| Formula | Symmetry | Case | Functional | Remark | Cell volume per atom [Å^3/atom] | measured |
|---|---|---|---|---|---|---|
| Al2In3AsSb4 | R3m, no. 160 | - | optB88-vdW | - | 32.3 | - |
| Al3PtTa2 | P3m1, no. 156 | - | EAM (force field) | doubtful: it relaxed to a cell whose proportions differ from the given one's by over 8% | 16.5 | - |
| AlCa3N3 | P4/mmm, no. 123 | +2% strain applied along the [001] axis | r2SCAN meta-GGA | - | 16.4 | - |
| Al2BAs3 | P3m1, no. 156 | at p = 4.5 GPa | DFT (PBEsol) | - | 18.9 | - |
| Ga4CdSb4S | R3m, no. 160 | - | MS0 | - | 28.1 | - |
| Ca3AsIBr2 | P4/mmm, no. 123 | - | rMS-RPBEl | - | 33.3 | - |
| moncheite (platinum ditelluride) | - | -1% strain applied along the [11-20] axis | optB86b-vdW | - | 25.0 | unstrained PtTe2 (P-3m1): volume = 24.43 Å³/atom (diffraction) |
| Ba3SrS4 | R-3m, no. 166 | - | AM05 | - | 30.8 | - |